First-principles data

Formula	Symmetry	Case	Method	Remark	Result	experimental value
ordered Na0.75Li0.25H	Pm-3m, No. 221	-	PBEsol	-	effective mass of electrons 0.64 m_e	-
(100)-oriented YSc2In2N5 surface	C2/m, No. 12	slab thickness = 9.4 Å	PBE	-	work function φ 4.79 eV	-
TiPtSe3Te	Cm	sheet, 4 layers	PBE+D3(BJ)	-	calculated VBM–CBM gap 0.00 eV	-
Bi2Sb2SeTe5	Pm, No. 6	isolated sheet, 1L nanosheet	PBE+D3(BJ)	-	hole conductivity effective mass (directional harmonic mean) 0.246 m_e	-
2H-WS2	P63/mmc, No. 194	-	PET-OMAD-S+D3(BJ) (machine-learned potential)	-	atomic volume 16.5 Å³/atom	volume 17.68 Å³/atom (diffraction)
Ti2SiGe	P21/m	(010) surface, 7.3 Å film	PBEsol	-	work function φ 4.01 eV	-
(11-20)-oriented AgCuCl2 surface	P3m1, No. 156	slab thickness = 7.9 Å	PBE	-	E_surf 0.00 J m⁻²	-
Ag2Al3	-	(001) thin film, roughly 10 angstroms thick, using the ordered phase's crystallographic axes, outermost aluminum atoms replaced by tin	revPBE	-	electronic density of states near the Fermi level (within about 0.2 eV) 0.331 states/eV per atom	-
(010)-oriented TaWMo surface	Amm2, No. 38	slab thickness = 4.5 Å	PBEsol	doubtful	electronic density of states near the Fermi level (within about 0.2 eV) 1.236 states/eV per atom	-
Cu2GaAlO4	C2/m	neutral Cu vacancy, under +2.4% of biaxial strain in the (10-10) plane, 32-atom cell	LDA+U	doubtful: the moment doesn't fit the electron count, so bands are partly filled on this k-mesh	calculated widest band gap in the vicinity of the Fermi level 1.494 eV; calculated gap between the highest occupied and lowest unoccupied levels 0.000 eV	undoped CuAl0.5Ga0.5O2 (alloy, R-3m): band gap 2.84 eV (optical absorption)
In5AlP4As2	P3m1, No. 156	neutral point defect Al(In) (site 4 of 5), 36 atoms per supercell, pure elements as reference	PET-OMAD-S (machine-learned potential)	-	defect formation enthalpy ΔHf -0.62 eV	-
Hf3Mo2WC3N3	P31m, No. 157	-	r2SCAN	doubtful: it includes the strain energy of another functional's geometry	ΔEf -0.74 eV atom⁻¹	-
(100)-oriented ZrO2 surface	P42/nmc, No. 137	slab thickness = 9.1 Å	PBE	-	mean NN distance 2.059 Å; film thickness measured between the outermost atomic centers 7.372 Å; separation of the closest pair of atoms 2.009 Å	-
Mo2SeTe3	P3m1	-	LDA	-	calculated widest band gap in the vicinity of the Fermi level 0.548 eV; calculated gap between the highest occupied and lowest unoccupied levels 0.548 eV	-
ScInGa2O6	P-3m1, No. 164	-	PBEsol	-	ΔEf -2.31 eV atom⁻¹	-
β-Ga2O3	C2/m	(100) surface, 11.9 Å film	PW91	-	calculated lowest direct bandgap 2.191 eV	bulk Ga2O3 (β, C2/m): smallest direct gap 4.9 eV (ARPES)
Mg3LiAu2	P-3m1	-	PBEsol	-	ΔEf -0.53 eV atom⁻¹	-
InMo3	Fm-3m, No. 225	-	PET-MAD-S 1.6 (machine-learned potential)	-	atomic volume 16.7 Å³/atom	-
(0001)-oriented rhombohedral Sb surface	R-3m, No. 166	slab thickness = 11.1 Å	PBEsol	-	work function φ 4.46 eV	Sb (R-3m): work function 4.7 eV
ZrSn3S8	P2/m, No. 10	isolated sheet, 1L nanosheet	PBE+D3(BJ)	-	cleavage energy Ecl 0.33 J m⁻²	-
CoNiSi2	Pmn21	(100) surface, 6.3 Å film	PBE	-	E_surf 1.99 J m⁻²	-
ordered GaTe0.25Se0.75	P3m1, No. 156	-	HSE06+D3(BJ)-ATM	-	calculated VBM–CBM gap 1.26 eV	-
In3GaN4	P3m1	Al substituting for Ga, 1 in 4	PBE	-	a-axis length 3.485 Å; unit-cell parameter c 11.36 Å; mean dopant–neighbour distance over the 4 closest atoms 1.996 Å; ΔV/V (per-atom volumes) -0.557 %	-
PdNiSi2	Pmn21, No. 31	-	PBEsol	-	bulk elastic modulus 176 GPa	-